According to r2SCANh, BaSb2O4 (space group C2) has a calculated smallest direct band-gap energy Eg,dir of 2.88 eV, a calculated E_gap with SO coupling of 2.88 eV, a mass density of 5.19 g cm⁻³ and a signed distance to the hull of all other phases (positive above) of 96 meV per atom.

At the DFT-HSE06 level, Li2BiSbO6 (space group P2/c) shows a calculated smallest direct band-gap energy Eg,dir of 2.89 eV.

At the DFT-HSE06 level, LiAu3Ti2O6 (lithium gold titanium oxide) (space group C2/m) shows a calculated smallest direct band-gap energy Eg,dir of 1.69 eV and a calculated E_gap with SO coupling of 1.36 eV.

At the DFT-HSE06 level, Ba3VSe5 (space group P63/mcm) shows a calculated smallest direct band-gap energy Eg,dir of 0.56 eV.

According to DFT-HSE06, MgSn3O7 (magnesium tin oxide) (space group P-1) has a calculated smallest direct band-gap energy Eg,dir of 3.42 eV, a calculated E_gap with SO coupling of 3.34 eV, a mass density of 6.29 g cm⁻³ and a signed distance to the hull of all other phases (positive above) of 40 meV per atom.

According to DFT-HSE06, RbReO4 (space group Pnma) has a calculated smallest direct band-gap energy Eg,dir of 5.93 eV.

At the DFT-HSE06 level, LiCuAl2Te4 (lithium copper aluminum telluride) (space group I-4) shows a calculated smallest direct band-gap energy Eg,dir of 2.62 eV.

In experiments on ScVO4 (I41/amd), the optical gap is 3.49 eV (77 K, lowest band of the luminescence excitation spectrum). At the DFT-HSE06 level, zircon scandium vanadate shows a calculated smallest direct band-gap energy Eg,dir of 4.17 eV.